| Formula | Space group | Case | Theory | Remark | Result | expt. |
|---|---|---|---|---|---|---|
| SnTiSiGeO<sub>7</sub> | P1 | fixed SnHfSiGeO<sub>7</sub> cell | DFT-PBEsol | - | lowest optical phonon at the zone centre (negative if imaginary) 70.85 cm⁻¹ | - |
| Pb4SSe2Te | P2/m | +1.6% biaxial strain in the (001) plane | GFN1-xTB (tight binding) | - | lowest optical phonon at the zone centre (negative if imaginary) -91.90 cm⁻¹ | - |
| KBiIn2I5Cl | P1 | - | PET-MAD-S 1.6 (machine-learned potential) | - | lowest optical phonon at the zone centre (negative if imaginary) 26.51 cm⁻¹ | - |
| Hf4Si3Ge | Pm | on the lattice of Pt4Si3Ge | DFT-PBEsol | - | lowest optical phonon at the zone centre (negative if imaginary) 72.47 cm⁻¹ | - |
| Rb<sub>2</sub>CuAuC<sub>4</sub> | Pmmm | P = 0.5 GPa | DFT-PBEsol | - | lowest optical phonon at the zone centre (negative if imaginary) 25.43 cm⁻¹ | - |
| InPO<sub>4</sub> | I4<sub>1</sub>/amd | - | DFT-PBEsol | - | lowest optical phonon at the zone centre (negative if imaginary) 97.88 cm⁻¹; mean electronic relative permittivity 3.532; mean lattice thermal conductivity at 300 K 6.686 W/(m K); lattice thermal conductivity across the c axis at 300 K 5.799 W/(m K); lattice thermal conductivity along the c axis at 300 K 8.459 W/(m K); mean lattice thermal conductivity at 300 K with a single isotope of each element 6.694 W/(m K) | - |
| CsCoO<sub>2</sub> | P4/nmm | - | hybrid DFT (HSE06) | not the ground state; doubtful: two programs disagree under PBEsol | lowest optical phonon at the zone centre (negative if imaginary) 49.96 cm⁻¹ | - |
| AgCuCl<sub>6</sub> | P312 | - | SevenNet-l3i5 (machine-learned potential) | - | lowest optical phonon at the zone centre (negative if imaginary) 36.07 cm⁻¹ | - |
| Hf<sub>3</sub>TiCN<sub>3</sub> | P4mm | - | DFT-PBEsol | - | lowest optical phonon at the zone centre (negative if imaginary) 107.0 cm⁻¹; resistivity from phonons at 300 K (in the basal plane) 25.61 μΩ cm; resistivity from phonons at 300 K (along c) 35.61 μΩ cm; electron-phonon coupling constant λ 0.815; electrons' mean free path at 300 K 3.725 nm | - |
| ordered CaIn<sub>1.5</sub>Ga<sub>0.5</sub>Te<sub>4</sub> | Pm | +2.4% (010) biaxial strain | DFT-PBEsol | - | lowest optical phonon at the zone centre (negative if imaginary) 23.98 cm⁻¹ | - |
| AlB2-type CrB<sub>2</sub> | - | +0.75% shear, axes [1-100] and [11-20] | MACE-MPA-0 (machine-learned potential) | - | lowest optical phonon at the zone centre (negative if imaginary) 372.7 cm⁻¹ | - |
| Hf<sub>2</sub>Ti<sub>2</sub>O | P4/mmm | +2% [110] uniaxial strain | rev-vdW-DF2 | - | lowest optical phonon at the zone centre (negative if imaginary) 117.1 cm⁻¹ | - |
| In2AlGa3N6 | P1 | - | DFT-PBEsol | - | lowest optical phonon at the zone centre (negative if imaginary) 105.3 cm⁻¹ | - |
| Na2LiRhH6 | P-3m1 | -1.6% biaxial strain in the (0001) plane | DFT (r2SCAN) | - | lowest optical phonon at the zone centre (negative if imaginary) 138.8 cm⁻¹ | - |
| alpha-ZnP2 | P43212 | -1.5% uniaxial strain along [001] | DFT-PBEsol | - | lowest optical phonon at the zone centre (negative if imaginary) 57.61 cm⁻¹; mean electronic relative permittivity 10.34; long-wavelength refractive index (mean over directions) 3.216 | unstrained ZnP2 (P41212): refractive index 3.115 (single crystal, at 632.8 nm, along c, 293 K) |
| Cd3Zn3S2Se4 | P3m1 | -0.8% uniaxial strain along [1-100] | hybrid DFT (HSE06) | - | lowest optical phonon at the zone centre (negative if imaginary) 25.81 cm⁻¹ | - |
| rock-salt SrO | Fm-3m | -1.2% biaxial strain in the (110) plane | DFT (r2SCAN) | - | lowest optical phonon at the zone centre (negative if imaginary) 217.0 cm⁻¹ | - |
| Ta4TiN5 | P-6m2 | - | SevenNet-l3i5 (machine-learned potential) | - | lowest optical phonon at the zone centre (negative if imaginary) 67.21 cm⁻¹ | - |
| TaCuCo<sub>4</sub> | F-43m | - | DFT (r2SCAN) | - | lowest optical phonon at the zone centre (negative if imaginary) 92.17 cm⁻¹ | - |
| ordered GaP<sub>0.625</sub>Sb<sub>0.375</sub> | Pm | - | DFT-PBEsol | - | lowest optical phonon at the zone centre (negative if imaginary) 32.54 cm⁻¹ | - |
| KTaO3 | R-3 | - | DFT (r2SCAN) | - | lowest optical phonon at the zone centre (negative if imaginary) 96.98 cm⁻¹; mean lattice thermal conductivity at 300 K 4.476 W/(m K); lattice thermal conductivity across the c axis at 300 K 5.626 W/(m K); lattice thermal conductivity along the c axis at 300 K 2.175 W/(m K); mean lattice thermal conductivity at 300 K with a single isotope of each element 4.482 W/(m K) | KTaO3 (Pm-3m): thermal conductivity 13.1 W/(m K) (300 K) |
| ordered Si<sub>0.5</sub>Sn<sub>0.5</sub>O<sub>2</sub> | Cmmm | - | DFT (r2SCAN) | - | lowest optical phonon at the zone centre (negative if imaginary) 150.3 cm⁻¹; mean lattice thermal conductivity at 300 K 29.45 W/(m K); mean lattice thermal conductivity at 300 K with a single isotope of each element 30.61 W/(m K) | - |
| MgSc<sub>2</sub>GeO<sub>6</sub> | P-3m1 | +1.6% (0001) biaxial strain | SevenNet-l3i5 (machine-learned potential) | - | lowest optical phonon at the zone centre (negative if imaginary) 58.40 cm⁻¹ | - |
| FeNiZn<sub>2</sub> | P4/mmm | - | DFT (r2SCAN) | - | lowest optical phonon at the zone centre (negative if imaginary) 137.8 cm⁻¹ | - |